Computed values

Compound & Space group & Case & Functional & Remark & Result & expt. \\
\hline
ZrTi$_{6}$C$_{2}$N$_{5}$ & Cm & - & PET-OMat-S (machine-learned potential) & - & G$_{VRH}$ 165.3 GPa; polycrystalline Young's modulus (Hill) 406.7 GPa; polycrystalline Poisson's ratio ν (Hill average) 0.230; longitudinal wave velocity of the polycrystalline aggregate 9.270 km s⁻¹; transverse wave speed c$_{T}$ in a polycrystalline solid 5.489 km s⁻¹; Θ$_{D}$ (elastic) 834.2 K & - \\
MgSb2O6 & C2/m & - & r²SCAN & - & electron effective mass m* 0.31 m₀ & - \\
Co$_{4}$Ga & I4/m & -3.6% (001) biaxial strain & PBEsol & - & ε$_{⊥}$ (normal to the (001) plane) 4.516 % & - \\
CuGe$_{4}$ & P3$_{1}$21 & - & WC & doubtful: it includes the strain energy of another functional's geometry & formation energy 0.2 eV atom⁻¹ & - \\
Mn$_{5}$Si$_{2}$ & C2/m & - & PBEsol & - & DOS near E$_{F}$ (about ±0.4 eV) 0.901 states/eV per atom; spin polarization near E$_{F}$ 40.40 %; largest local magnetic moment (spin contribution) 1.162 Bohr magnetons & - \\
Mg$_{2}$SnSiAs$_{4}$ & I$\bar{4}$ & +2% (100) biaxial strain & BLYP+D3(BJ) & - & calculated band gap 1.0 eV & - \\
Ti$_{2}$FeCu$_{9}$ & P4/mmm & - & r²SCAN & doubtful; without LO-TO splitting & top zone-centre optical mode 261 1/cm & - \\
Ge$_{3}$Pb$_{6}$C & R3m & - & LAK & doubtful: it includes the strain energy of another functional's geometry & formation energy 0.5 eV atom⁻¹ & - \\
Ba$_{4}$Bi$_{2}$S & I4/mmm & pressurized to 1.5 GPa & HSE06 & - & cell parameter a 5.734 angstrom; lattice parameter c 18.15 angstrom; mass per unit volume 5.562 g/cm3; average nearest-neighbor distance ⟨d$_{NN}$⟩ 3.132 angstrom; minimum distance from Bi to its nearest neighbors 3.440 angstrom; distance from bismuth to the furthest atom in its first coordination sphere 4.135 angstrom & - \\
V$_{2}$TiZr$_{2}$N$_{5}$ & R3m & - & MACE-MPA-0 (machine-learned potential) & without LO-TO splitting & top zone-centre optical mode 497 1/cm & - \\
K2NiF4-type barium orthostannate & - & uniaxial strain ε = +1% along [110] & LDA & doubtful & m$_{h}$* (harmonic average over directions) 1.841 m₀ & - \\
TiPt$_{3}$S$_{3}$Te$_{4}$Se & Cm & +2.4% (100) biaxial strain & LDA & - & DOS near E$_{F}$ (about ±0.4 eV) 0.354 states/eV per atom & - \\
MnNiTe & R3m & - & OFR2 & doubtful: it includes the strain energy of another functional's geometry & formation energy -0.2 eV atom⁻¹ & - \\
nickel & R$\bar{3}$m & - & MS-B86bl & - & magnetization M 0.7 μB per atom & Ni (Fm-3m): saturation moment per atom = 0.616 μB \\
CsUAuSe3 & Cmcm & - & r²SCAN & - & largest local magnetic moment (spin contribution) 2.163 Bohr magnetons & - \\
ZrTi$_{2}$GeO$_{8}$ & Cm & - & GLLB-SC & - & electron effective mass m* 1.54 m₀ & - \\
TaNi$_{6}$Cd & P4/mmm & -1% (001) biaxial strain & SevenNet-l3i5 (machine-learned potential) & - & strain energy per atom 1.901 meV atom⁻¹; mean in-plane stress σ$_{∥}$ (positive = tensile) -2.470 GPa & - \\
LuCoGaO$_{4}$ & Cm & - & optPBE-vdW & - & largest local magnetic moment (spin contribution) 2.424 Bohr magnetons & - \\
Li$_{2}$MgCdSb$_{2}$ & P$\bar{4}$m2 & - & LDA & - & calculated minimum vertical band gap 0.812 eV & - \\
Co$_{3}$NiCu$_{2}$ & Amm2 & - & EAM (force field) & without LO-TO splitting & top zone-centre optical mode 307 1/cm & - \\
Cr$_{4}$AlGa & Cmmm & - & PET-OMat-S (machine-learned potential) & - & G$_{VRH}$ 90.67 GPa; polycrystalline Young's modulus (Hill) 221.8 GPa; polycrystalline Poisson's ratio ν (Hill average) 0.223; longitudinal wave velocity of the polycrystalline aggregate 6.160 km s⁻¹; transverse wave speed c$_{T}$ in a polycrystalline solid 3.678 km s⁻¹; Θ$_{D}$ (elastic) 521.1 K & - \\
HfZr3Se6Te2 & P3m1 & at 4.5 GPa & r2SCAN-L & - & DOS near E$_{F}$ (about ±0.4 eV) 0.214 states/eV per atom & - \\
Cr$_{3}$Ge & Fm$\bar{3}$m & +0.5% (111) biaxial strain & PBEsol & - & cell parameter a 5.768 angstrom; mass per unit volume 7.913 g/cm3; average nearest-neighbor distance ⟨d$_{NN}$⟩ 2.482 angstrom; minimum distance from Ge to its nearest neighbors 2.487 angstrom; distance from germanium to the furthest atom in its first coordination sphere 2.501 angstrom; ε$_{⊥}$ (normal to the (111) plane) -0.343 % & unstrained Cr3Ge (cubic, Pm-3n): density = 7.28 g/cm³ \\
SrZnGe2O6 & R-3 & - & PBEsol & - & bulk modulus B 112 GPa & - \\